DFT results

Ba₂HfO₄ [I4/mmm], uniaxial strain ∥ [001]: -3% / PET-OMat-S (machine-learned potential) (remark: without LO-TO splitting) / top zone-centre optical mode: 580 cm⁻¹
CdHgSe2 [P-4m2], -4.5% biaxial strain in the (001) plane / PET-OMat-S (machine-learned potential) (remark: without LO-TO splitting) / top zone-centre optical mode: 170 cm⁻¹
Sc2NbSbO8 [Cm] / r²SCAN (remark: without LO-TO splitting) / top zone-centre optical mode: 869 cm⁻¹
SbI3Cl8 [P-1], -0.5% uniaxial strain along [100] / PBE+D3(BJ) (remark: without LO-TO splitting) / top zone-centre optical mode: 342 cm⁻¹
Al₂NP [R3m], uniaxial strain ∥ [11̄00]: -1% / PET-MAD-S 1.6 (machine-learned potential) (remark: without LO-TO splitting) / top zone-centre optical mode: 676 cm⁻¹
YAl2 [Fd-3m] / WC (remark: without LO-TO splitting) / top zone-centre optical mode: 407 cm⁻¹
wurtzite GaAs [P6₃mc], uniaxial strain ∥ [11̄00]: -0.8% / SevenNet-0 (machine-learned potential) (remark: without LO-TO splitting) / top zone-centre optical mode: 221 cm⁻¹; vs experiment: GaAs (P63mc): highest zone-centre phonon 267 cm⁻¹ (nanostructure, Raman scattering at room temperature)
BiSbSe₃, nanosheet, under an in-plane biaxial strain of +2% / GGA-PBEsol (remark: without LO-TO splitting) / top zone-centre optical mode: 190 cm⁻¹
Ti₂Pt₂SiGe [P4̄m2], uniaxial strain ∥ [100]: -3.6% / AM05 (remark: without LO-TO splitting) / top zone-centre optical mode: 343 cm⁻¹
SiGe [Pmma], (100)-plane biaxial strain: +2.4%, cell clamped out of plane / GGA-PBE (remark: without LO-TO splitting) / top zone-centre optical mode: 448 cm⁻¹; vs experiment: Si0.5Ge0.5 (diamond-type random alloy, Fd-3m): highest zone-centre phonon 490 cm⁻¹ (film, 300 K, Raman scattering)
ZrHfO4 [P-4m2], at 6 GPa / PET-OMAD-S (machine-learned potential) (remark: without LO-TO splitting) / top zone-centre optical mode: 668 cm⁻¹
Sc₃BSn [Pm3̄m], uniaxial strain ∥ [111]: +1% / PET-OMat-S (machine-learned potential) (remark: without LO-TO splitting) / top zone-centre optical mode: 492 cm⁻¹
β-cristobalite SiO₂ [Fd3̄m], -1% equibiaxial strain in (111) / non-SCC DFTB (tight binding) (remark: without LO-TO splitting) / top zone-centre optical mode: 1301 cm⁻¹; vs experiment: unstrained SiO2 (rutile (stishovite), P42/mnm): highest zone-centre phonon 967 cm⁻¹ (Raman scattering)
zinc-blende InP [F-43m], +2% biaxial strain in the (001) plane, other dimensions held / GGA-PBEsol (remark: without LO-TO splitting) / top zone-centre optical mode: 284 cm⁻¹; vs experiment: InP (F-43m): highest zone-centre phonon 304 cm⁻¹ (at room temperature, by Raman scattering, on a single crystal)
Al₄PAs₃ [Pmm2] / GGA-PBEsol (remark: without LO-TO splitting) / top zone-centre optical mode: 413 cm⁻¹
Sc₂AlN₃ [C2/m] / PET-MAD-S 1.6 (machine-learned potential) (remark: without LO-TO splitting) / top zone-centre optical mode: 748 cm⁻¹
Ge₂CO₆ [C222] / r2SCAN+rVV10 (remark: without LO-TO splitting) / top zone-centre optical mode: 1186 cm⁻¹
Hg₂SeTe [R3m], lattice fixed to that of Cd₂SeTe / CHGNet 0.3.0 (machine-learned potential) (remark: without LO-TO splitting) / top zone-centre optical mode: 112 cm⁻¹
Ag2TaSbO6 [R-3] / GGA-PBE (remark: without LO-TO splitting) / top zone-centre optical mode: 819 cm⁻¹
InGaAlN₃ [Cm] / PET-OMat-S+D3(BJ) (machine-learned potential) (remark: without LO-TO splitting) / top zone-centre optical mode: 729 cm⁻¹
CuPt-ordered GaAlAs₂, uniaxial strain ∥ [0001]: -1.5% / GFN1-xTB (tight binding) (remark: without LO-TO splitting) / top zone-centre optical mode: 331 cm⁻¹
BaSrTi₂O₆ [P4mm], uniaxial strain ∥ [100]: +2.4% / GGA-PBE (remark: without LO-TO splitting) / top zone-centre optical mode: 766 cm⁻¹
In₂AlAs₂Sb [Imm2], uniaxial strain ∥ [001]: -2% / CHGNet 0.3.0 (machine-learned potential) (remark: without LO-TO splitting) / top zone-centre optical mode: 259 cm⁻¹
Ta₂O₅ [Pmmn] / GGA-PBE (remark: without LO-TO splitting) / top zone-centre optical mode: 973 cm⁻¹
Ge2SSe3 [C2], -1.6% uniaxial strain along [001] / r²SCAN (remark: without LO-TO splitting) / top zone-centre optical mode: 365 cm⁻¹
InGa3Se4 [P3m1], -1.2% uniaxial strain along [11-20] / PBE+D3(BJ) (remark: without LO-TO splitting) / top zone-centre optical mode: 298 cm⁻¹
rock-salt InAs [Fm-3m], +0.8% biaxial strain in the (111) plane / GGA-PBEsol (remark: without LO-TO splitting) / top zone-centre optical mode: 120 cm⁻¹; vs experiment: unstrained InAs (F-43m): highest zone-centre phonon 215 cm⁻¹ (polycrystal, far-infrared reflectivity)
Mg₂Pb [Fm3̄m], ε = +3% along [001], all other strain components zero / EAM (force field) (remark: without LO-TO splitting) / top zone-centre optical mode: 151 cm⁻¹
ZrSnS₄ [Pc] / SevenNet-l3i5 (machine-learned potential) (remark: without LO-TO splitting) / top zone-centre optical mode: 336 cm⁻¹
Na₂Sn₂O₅ [P4/mmm] / GGA-PBE (remark: without LO-TO splitting) / top zone-centre optical mode: 718 cm⁻¹
Cd2HgS2Se [P3m1], +0.8% biaxial strain in the (0001) plane / GGA-PBE (remark: without LO-TO splitting) / top zone-centre optical mode: 265 cm⁻¹
Lu2TaNbO8 [P2] / MACE-MPA-0 (machine-learned potential) (remark: without LO-TO splitting) / top zone-centre optical mode: 777 cm⁻¹